Simulation summary

magnesium iron titanium oxide (MgFeTi<sub>4</sub>O<sub>10</sub>) (Amm2)
functional: DFT-r2SCAN
energy of formation: -3.1 eV/atom

Ta<sub>2</sub>AsS<sub>10</sub> (P2<sub>1</sub>2<sub>1</sub>2)
functional: r²SCAN+D4
energy of formation: -0.6 eV/atom

Na<sub>2</sub>TiNbSi<sub>2</sub>O<sub>8</sub>(PO<sub>4</sub>) (Cc)
functional: PBE0
energy of formation: -2.7 eV/atom

Sc-Ni-Zn compound Sc<sub>3</sub>Ni<sub>3</sub>Zn (Cmcm)
functional: DFT-r2SCAN
energy of formation: -0.5 eV/atom

strontium calcium sulfide (Sr<sub>3</sub>CaS<sub>4</sub>) (Cmmm)
functional: DFT-r2SCAN
energy of formation: -2.4 eV/atom

lithium tin selenide (Li<sub>2</sub>SnSe<sub>3</sub>) (Cc)
functional: DFT-r2SCAN
energy of formation: -1.0 eV/atom

hexagonal Rb<sub>2</sub>MnF<sub>6</sub>
functional: DFT-HSE06
energy of formation: -2.8 eV/atom

Cu<sub>2</sub>Al<sub>2</sub>Te<sub>3</sub>S (C2)
functional: DFT-r2SCAN
energy of formation: -0.5 eV/atom

Nb-Au compound NbAu (P4/nmm)
functional: DFT-r2SCAN
energy of formation: -0.1 eV/atom

Ir3Se8 (R-3)
functional: DFT-r2SCAN
energy of formation: -0.4 eV/atom

tungsten germanide (WGe<sub>2</sub>) (Pnma)
functional: DFT-r2SCAN
energy of formation: 0.1 eV/atom

Ba<sub>2</sub>YCu<sub>2</sub>CoO<sub>7</sub> (Pmmm)
functional: DFT-r2SCAN
energy of formation: -2.1 eV/atom

hexagonal NdRh6Sb4 (P-6m2)
functional: r²SCAN+rVV10
energy of formation: -0.7 eV/atom

InGe<sub>2</sub>Bi (I-42d)
functional: r²SCAN+rVV10
energy of formation: 0.2 eV/atom

Pd-Cu compound Pd<sub>6</sub>Cu<sub>7</sub> (I4/mmm)
functional: DFT-r2SCAN
energy of formation: -0.1 eV/atom

Hf3Se2 (I4/mmm)
functional: r²SCAN+D4
energy of formation: -1.1 eV/atom

cadmium zinc sulfide (CdZnS<sub>2</sub>) (P-4m2)
functional: r²SCAN+rVV10
energy of formation: -0.9 eV/atom

LiSrMgSiN3 (C2/m)
functional: DFT-r2SCAN
energy of formation: -1.1 eV/atom

barium indium oxide (BaIn<sub>2</sub>O<sub>4</sub>) (P6<sub>3</sub>)
functional: r²SCANh
energy of formation: -2.0 eV/atom

calcium lutetium oxide (Ca<sub>3</sub>Lu<sub>4</sub>O<sub>9</sub>) (R3)
functional: DFT-r2SCAN
energy of formation: -3.5 eV/atom

bismuth scandium selenide (BiSc<sub>5</sub>Se<sub>4</sub>) (Immm)
functional: r²SCAN+rVV10
energy of formation: -1.6 eV/atom

PaPt3 (P63/mmc)
functional: DFT-r2SCAN
energy of formation: -1.1 eV/atom

beta-Si<sub>3</sub>N<sub>4</sub>
functional: r²SCAN+rVV10
energy of formation: -1.3 eV/atom
observed: formation enthalpy -828 kJ/mol (powder, 298.15 K, fluorine combustion calorimetry)

Hf-In compound Hf<sub>2</sub>In<sub>5</sub> (P4/mbm)
functional: DFT-r2SCAN
energy of formation: -0.3 eV/atom